{"compound": "KRb2VO4", "space_group": "I-42m", "system": "at 2.5 GPa", "method": "DD-r2SCANH", "theoretical smallest direct gap [eV]": 7.682}
{"compound": "pyrite-type SiO2", "system": "at 6 GPa", "method": "vdW-DF3-opt1", "theoretical smallest direct gap [eV]": 4.604, "experiment": "SiO2 (P42/mnm) at ambient pressure: optical gap 8.75 eV (single crystal, 290 K, optical absorption threshold)"}